Task: estimate the PET-OMat-S (machine-learned potential) result for the NiCu (110) surface [Pm-3m] (7.9 Å thick film).
Answer: surface energy 1.8 J/m²

Task: estimate the rev-vdW-DF2 result for a freestanding sheet of 3R-NbS2 [R3m] (2L).
Answer: mean distance to the nearest neighbour 2.477 Å, height between the outermost atoms 9.185 Å and mean spacing of the layers 6.049 Å

Q: What does rev-vdW-DF2 give for a freestanding sheet of Mn2P2S3Te3 [Cm] (1 monolayer)?
A: The mean distance to the nearest neighbour is 2.316 Å, the height between the outermost atoms is 3.335 Å and the lattice constant a is 6.383 Å.

Q: What does DFT-LDA give for the Hg2AsI (11-20) surface [R3m] (8.9 Å thick film)?
A: The surface energy is 0.2 J/m².

Q: What does DFT (PBEsol) give for aluminum on the germanium site (Al_Ge) in ordered TiSi0.75Ge0.25 [Fmmm] (sublattice concentration 1/4)?
A: The density of states within about 0.4 eV of the Fermi level is 0.604 states/eV per atom.

Q: What does r²SCAN+D3(BJ) give for a sheet of Ti2Te2P [R-3m] (1 layer)?
A: The formation energy is -1.0 eV per atom.

Q: What does DFT (r2SCAN) give for a neutral H interstitial in Si3Ge3N8 [R3] (28-atom cell, from the pure elements) (remark: doubtful: it includes the strain energy of another functional's geometry)?
A: The formation energy is 3.0 eV.

Q: What does HSE06@PBE give for a neutral missing platinum atom (v_Pt) (next to 6 S) in a sheet of ordered PtSe0.25S1.75 (36 atoms per supercell)?
A: The calculated widest gap near the Fermi level is 1.466 eV and the calculated gap between filled and empty levels is 0.418 eV.

Task: estimate the DFT (PBE) result for CdZnSe2 [P-4m2].
Answer: volume 27 Å³ per atom

Q: What does DFT (PBE) give for Ti4FeCo5Ga2 [Amm2]?
A: The mean distance from Co to its 12 nearest neighbours is 2.601 Å.

Q: What does PBE+D4 give for the (100) surface of Cd5S3Te2 [I-4m2] (8.8 Å film)?
A: The electron affinity is 4.1 eV.

Q: What does PBEsol+D3 give for a neutral missing magnesium atom (v_Mg) (site 2 of 2) in Mg3H4O5 [P-3m1] (48 atoms per supercell)?
A: The net spin moment of the cell is 1.941 μB and the largest spin moment on one atom is 0.303 μB.

Task: estimate the DFT-LDA result for the ZnSiN2 (11-20) surface [R-3m] (5.6 Å thick film).
Answer: electron affinity 4.2 eV

Q: What does PBE+D3(BJ) give for bismuth on the tantalum site (Bi_Ta) in TaMoS2Se2 [P-6m2] (sublattice concentration 1/4)?
A: The lattice constant a is 3.368 Å, the lattice constant c is 12.26 Å, the mean distance from the doped site to its 6 nearest neighbours is 2.686 Å and the change in volume per atom is 4.492 %.

Q: What does DFT (PBEsol) give for boron on the carbon site (B_C) in ScTaCO [P-6m2] (sublattice concentration 1/8)?
A: The substitution energy is 1.4 eV.

Task: estimate the DFT (PBEsol) result for Cs3GaCl6 [Fm-3m].
Answer: formation energy -1.7 eV per atom

Task: estimate the revPBE result for the IrAl3 (111) surface [Pm-3m] (8.9 Å thick film).
Answer: work function 4.5 eV

Q: What does DFT-LDA give for a neutral bismuth antisite on the tellurium site (Bi_Te) in a sheet of Bi2Te2Se (35-atom simulation cell, biaxially strained in-plane by -1%) (remark: doubtful)?
A: The work function is 5.5 eV.

Q: What does PBEsol+D3 give for Sr2CuTeO6 [I4/m]?
A: The largest spin moment on one atom is 0.600 μB.
When it is measured, the ordered moment is 0.69 μB (for Cu, at 1.5 K, by neutron diffraction).

Task: estimate the DFT (PBE) result for NiAg [R-3m] (remark: doubtful).
Answer: density of states within about 0.4 eV of the Fermi level 1.066 states/eV per atom and spin polarisation near the Fermi level -27.14 %

Task: estimate the DFT (PBEsol) result for oxygen on the nitrogen site (O_N) (site 1 of 4) in B3N2P [Cm] (sublattice concentration 1/12).
Answer: net spin moment of the cell 0.999 μB and largest spin moment on one atom 0.311 μB

Q: What does DFT (PBE) give for AlB5N6 [R3]?
A: The calculated widest gap near the Fermi level is 5.267 eV and the calculated gap between filled and empty levels is 5.267 eV.

Q: What does DFT (PBEsol) give for the TiSiC2 (11-20) surface [R3m] (4.8 Å thick film)?
A: The ionization energy is 4.2 eV.

Q: What does DFT (r2SCAN) give for the (010) surface of IrPt [Pmmn] (9.6 Å film) (remark: doubtful: it includes the strain energy of another functional's geometry)?
A: The surface energy is 2.6 J/m².

Q: What does DFT (PBEsol) give for a neutral Ti-on-Zr antisite in ZrTiN2 [R-3m] (28-atom cell)?
A: The mean outward shift of the defect site's first shell of neighbours is -0.053 Å and the largest shift of a host atom is 0.053 Å.

Q: What does DFT (PBE) give for a neutral missing mercury atom (v_Hg) (site 1 of 2) in ordered Hg0.5Zn0.5S [R3m] (32 atoms per supercell)?
A: The mean outward shift of the defect site's first shell of neighbours is -0.221 Å and the largest shift of a host atom is 0.249 Å.

Q: What does PET-MAD-S 1.6 (machine-learned potential) give for a magnesium substitutional (Mg_Li) in hcp Li (sublattice concentration 1/48)?
A: The substitution energy is -0.1 eV.

Task: estimate the DFT (PBEsol) result for the fcc La (001) surface (10.3 Å thick film).
Answer: work function 2.8 eV
As measured, La (P63/mmc) has a work function of 3.4 eV (polycrystal, preferred literature value).

Q: What does DFT (PBEsol) give for a slab model of the (10-10) surface of MnPdGe (thickness ≈ 10 Å, Hf substituted for the outermost Pd)?
A: The work function is 3.8 eV.

Q: What does hybrid DFT (HSE06) give for a neutral tin antisite on the zinc site (Sn_Zn) in a sheet of Sn2ZnO3 (36 atoms per supercell) (remark: doubtful)?
A: The electron affinity is 2.4 eV.

Q: What does DFT (PBEsol) give for molybdenum on the zirconium site (Mo_Zr) in C15 ZrZn2 (sublattice concentration 1/8)?
A: The lattice constant a is 7.234 Å, the mean distance from the doped site to its 16 nearest neighbours is 2.985 Å and the change in volume per atom is -2.119 %.

Q: What does DFT (PBEsol) give for the zircon-type BTaO4 (110) surface (6.6 Å thick film)?
A: The ionization energy is 8.0 eV.